Simulation summary

At the LDA+SOC level, Hf4RuRh [P4/mmm] shows a N(E) within ~0.2 eV of EF of 0.777 states/eV per atom.

According to MACE-MPA-0 (machine-learned potential), GaAlO3 [R3m] has a bulk modulus B0 of 202 GPa.

At the AM05 level, Li5HCl4 [I4/mmm] (+2% uniaxial strain along [110], other dimensions held) shows a strain energy Es of 1.051 meV per atom and a longitudinal stress in uniaxial tension (+) or compression (−) of 1.042 GPa.

According to SCAN0, ZnTiF6 [R-3] has a calculated min. direct gap of 7.574 eV.

At the DFT (PBEsol) level, AgCu [R-3m] (ε_[0001] = +0.75%, uniaxial) shows an average volume per atom of 14.3 Å³/atom.

According to DFT (PBEsol), CdTiN2 [Pna21] (on the lattice of ZnTiN2) has a calculated min. direct gap of 2.863 eV.

According to HSEsol, C15 LuNi2 has an average volume per atom of 14.0 Å³/atom. Experiment gives it a volume of 14.81 Å³/atom (diffraction).

According to DFT (PBEsol), PbCdSnS3 [P3m1] has a heat of formation of -0.50 eV atom⁻¹.

According to r2SCAN+rVV10, Cr2Te2ClI [Pmm2] (with the lattice vectors of Cr2Se2ClI) has a total magnetic moment per atom of 1.02 μB per atom.

According to DFT (PBEsol), Cd2SnGeP2Bi2 [C2] has an arithmetic mean of the Voigt and Reuss shear moduli of 16.71 GPa, a Young's modulus (Voigt–Reuss–Hill average) of 44.89 GPa, a VRH Poisson's ratio of 0.343, an isotropic aggregate VP of 3.296 km/s, a transverse elastic wave velocity in the polycrystal of 1.610 km/s and a Debye temperature from elastic constants of 175.6 K.

According to DFT (LDA), WMo2 [P-1] has a N(E) within ~0.2 eV of EF of 0.584 states/eV per atom.

At the HSE06+D3 level, SnSc6Te10 [R-3m] (-1.5% biaxial strain in the (0001) plane) shows an average volume per atom of 29.8 Å³/atom.